DFT results

Task: estimate the revPBE result for the (10-11) face of Os (osmium) (space group P63/mmc, hexagonal) (12.5-Å-thick slab).
Answer: average DOS within approximately ±0.2 eV of the Fermi level 0.850 states/eV per atom

Task: estimate the PET-MAD-S 1.6 (machine-learned potential) result for Al substituting for Sn (next to 4 Sn) in Sn2Si (space group Imma) (1 in 20).
Answer: energy of substitution 0.12 eV

Q: What does DFT-PBE give for HfN (space group I4/mmm) (under -1% of biaxial strain in the (001) plane)?
A: The average DOS within approximately ±0.4 eV of the Fermi level is 0.280 states/eV per atom.

Task: estimate the PET-OMat-S (machine-learned potential) result for the (11-20) face of ordered InP0.5Sb0.5 (space group P3m1, trigonal) (4.4-Å-thick slab).
Answer: surface energy γ 0.29 J m⁻²

Task: estimate the DFT (LDA) result for the (110) face of TiCo (space group Pm-3m, cubic) (12.5-Å-thick slab) (remark: doubtful).
Answer: work function 3.94 eV

As measured, bulk YPtSb (F-43m) has a band gap of 0.16 eV (high-temperature resistivity).
Task: estimate the DFT-HSE06 result for the (110) surface of YPtSb (space group F-43m) (4.6 Å film).
Answer: theoretical energy band gap 0.53 eV

Q: What does DFT (LDA) give for a neutral Li vacancy (site 2 of 2) in Li3PS4 (space group I-42m) (32-atom cell) (remark: doubtful: the moment doesn't fit the electron count, so bands are partly filled on this k-mesh)?
A: The theoretical largest E_g near the Fermi energy is 2.632 eV and the theoretical ε(lowest unoccupied) − ε(highest occupied) is 0.000 eV.

Task: estimate the DFT-r2SCAN result for a neutral H interstitial in EuO (space group Fm-3m) (32-atom cell, O-rich) (remark: doubtful: it includes the strain energy of another functional's geometry).
Answer: E_f 0.37 eV

Q: What does MACE-MPA-0 (machine-learned potential) give for the (010) face of SnGe2C3 (space group Imm2, orthorhombic) (H-capped slab of thickness 20.0 Å)?
A: The surface formation energy with respect to the bulk and H2 molecules is -0.645 J m⁻².

Task: estimate the DFT-PBEsol result for Mg substituting for Cu (site 2 of 4) in Cu4Cl3Br (space group P3m1) (25% Mg).
Answer: lattice parameter a 3.737 Å, cell parameter along the c axis 13.89 Å, avg. dopant–NN distance (4 neighbors) 2.784 Å and ΔV_atom/V_atom 7.554 %

Q: What does MACE-MPA-0 (machine-learned potential) give for the (010) face of HfSnS4 (space group Pc, monoclinic) (18.9-Å-thick slab)?
A: The surface energy γ is 0.29 J m⁻².

Task: estimate the DFT-PBE result for Ga substituting for Mg in Sc6MgCdC2 (space group Fm-3m, cubic) (1 in every 4 substituted) (remark: doubtful).
Answer: average DOS within approximately ±0.4 eV of the Fermi level 0.867 states/eV per atom